Computed values

Ni2ZrSn in Fm-3m, No. 225 by revPBE => V/N 16.0 Å3/atom [experiment: volume = 15.38 Å³/atom (diffraction)]
half-Heusler TiPtSn by PET-OMat (a learned potential that was trained on PBE), at its own relaxed structure and not DFT's => heat of formation -0.84 eV per atom
Ca2N in R-3m, No. 166 by LAK => bulk modulus K 37 GPa [experiment: bulk modulus = 48.9 GPa (powder, synchrotron XRD in a diamond anvil cell without pressure medium)]
calcite-type CdCO3 by rVV10, Reuss's bound, as under hydrostatic pressure => bulk modulus K 92 GPa [experiment: bulk modulus = 98 GPa (powder, 295 K, X-ray P-V data to 7.3 GPa)]
Mg10Si3O14(OH)4 in Pnn2 by BEEF-vdW => heat of formation -2.49 eV per atom [experiment: Mg10Si3O14(OH)4 (superhydrous B, Pnnm): formation enthalpy = -9328 kJ/mol (298 K, drop-solution calorimetry)]
crednerite (CuMnO2) by PBE+U, Reuss's bound, as under hydrostatic pressure => bulk modulus K 88 GPa [experiment: bulk modulus = 116 GPa (monoclinic distorted delafossite, powder, synchrotron XRD in diamond anvil cell)]
zinc-blende InP in F-43m by PBEsol (remark: without LO-TO splitting) => top zone-centre optical mode 296 cm-1 [experiment: highest zone-centre phonon = 302 cm⁻¹ (zinc blende, confocal micro-Raman)]
cubic Laves phase YAl2 by HSEsol => heat of formation -0.61 eV per atom [experiment: formation enthalpy = -160.4 kJ/mol (Calvet calorimetry)]
Ba3NiTa2O9 in P-3m1, No. 164 by r²SCAN, with HSE06's ε∞ => static k value 25.4 [experiment: static permittivity = 23 (perovskite, ceramic, microwave frequency)]
L12 PdAu3 by vdW-DF-cx => cell parameter a 4.038 Å
USi3 in Pm-3m, No. 221 by BEEF-vdW => magnetic moment 0.00 μB/atom
colquiriite LiCaAlF6 by SCAN => bulk modulus K 81 GPa
CdSb-type ZnAs, r²SCAN-relaxed geometry by B3LYP => computed Eg^dir 1.61 eV
rocksalt CrN in Fm-3m, No. 225 by vdW-DF3-opt2 => bulk modulus K 266 GPa [experiment: bulk modulus = 257 GPa (powder, 300 K, synchrotron X-ray diffraction in a large-volume press)]
pyrite-type PtSb2 in Pa-3, No. 205 by B3LYP => cell parameter a 6.599 Å [experiment: a = 6.44 Å (pyrite type)]
α-Cd3P2 in P42/nmc by HSE06 => cell parameter a 8.798 Å [experiment: a = 8.74, c = 12.28 Å (D5_9)]